{"compound": "Au₃Bi₃In₂Sn", "space_group": "P3m1, #156", "method": "PET-OMAD-S (machine-learned potential)", "volume [Å³/atom]": 26.2}
{"compound": "AlIn₃Sb₃N", "space_group": "R3m, #160", "method": "DFT-PBE", "volume [Å³/atom]": 28.3}
{"compound": "bismuth phosphate (BiPO₄)", "space_group": "Cmcm, #63", "experiment": "BiPO4 (P21/m): volume 13.44 Å³/atom (diffraction)", "method": "MACE-MPA-0 (machine-learned potential)", "volume [Å³/atom]": 13.8}
{"compound": "LiZnN", "space_group": "F-43m", "experiment": "volume 9.67 Å³/atom (diffraction)", "method": "PET-OMAD-S (machine-learned potential)", "volume [Å³/atom]": 9.5}
{"compound": "ordered Ta₀.₇₅Nb₀.₂₅W", "space_group": "Pmmm, #47", "method": "optB88-vdW", "volume [Å³/atom]": 17.1}
{"compound": "TiMn₂B₆", "space_group": "R3̄m, #166", "method": "DFT-PBE", "volume [Å³/atom]": 8.0}
{"compound": "Ta₃V₃AsP₅", "space_group": "Cm, #8", "method": "MACE-MPA-0 (machine-learned potential)", "volume [Å³/atom]": 14.8}
{"compound": "ScAl₂InN₄", "space_group": "Pmmm, #47", "method": "DFT (LDA)", "volume [Å³/atom]": 10.1}
{"compound": "Cd₄Ca₄AsP₃Cl₄", "space_group": "P6̄m2, #187", "method": "PBE+D4", "volume [Å³/atom]": 27.4}
{"compound": "magnesium oxide (MgO)", "space_group": "P4₂/mnm, #136", "experiment": "MgO (Fm-3m): volume 9.34 Å³/atom (296 K, diffraction)", "method": "rigid-ion Morse (force field)", "volume [Å³/atom]": 12.6}
{"compound": "rocksalt indium nitride", "experiment": "InN (P63mc): volume 15.39 Å³/atom (diffraction)", "method": "CHGNet 0.3.0 (machine-learned potential)", "volume [Å³/atom]": 13.2}
{"compound": "Cu₃TaSe₂S₂", "space_group": "Cmm2, #35", "method": "PET-OMat-S (machine-learned potential)", "volume [Å³/atom]": 22.2}
{"compound": "Au8Pb3Ge", "space_group": "P-4m2", "method": "DFT-PBEsol", "volume [Å³/atom]": 20.5}
{"compound": "SiGeO4", "space_group": "P1", "method": "MACE-MPA-0 (machine-learned potential)", "volume [Å³/atom]": 18.8}
{"compound": "AlGa3P2As2", "space_group": "R3m", "method": "DFT-PBE", "volume [Å³/atom]": 22.2}
{"compound": "aluminum arsenide (AlAs)", "experiment": "volume 22.67 Å³/atom (diffraction)", "method": "CHGNet 0.3.0 (machine-learned potential)", "volume [Å³/atom]": 23.6}
{"compound": "beryllium (Be)", "space_group": "P6₃/mmc, #194", "experiment": "volume 8.11 Å³/atom (diffraction)", "method": "PET-MAD-S 1.6 (machine-learned potential)", "volume [Å³/atom]": 8.0}
{"compound": "cubic cesium lead bromide", "experiment": "volume 40.45 Å³/atom (diffraction)", "method": "MACE-MPA-0 (machine-learned potential)", "volume [Å³/atom]": 43.5}
{"compound": "ordered AlAs₀.₇₅Sb₀.₂₅", "space_group": "Amm2, #38", "method": "GFN1-xTB (tight binding)", "volume [Å³/atom]": 22.6}
{"compound": "La₄HfTi₃O₁₄", "space_group": "R3̄m, #166", "method": "MACE-MPA-0 (machine-learned potential)", "volume [Å³/atom]": 13.4}
{"compound": "InGaAl₂O₆", "space_group": "Pm, #6", "method": "MACE-MPA-0 (machine-learned potential)", "volume [Å³/atom]": 11.1}
{"compound": "zinc indium telluride (ZnIn₂Te₄)", "space_group": "I4̄, #82", "method": "DFT (r2SCAN)", "volume [Å³/atom]": 34.3}
{"compound": "In₃PAsSb", "space_group": "Imm2, #44", "method": "r2SCAN+rVV10", "volume [Å³/atom]": 29.3}
{"compound": "Nb₂W₂S₅Te₃", "space_group": "Cm, #8", "method": "PBE+D3(BJ)", "volume [Å³/atom]": 20.4}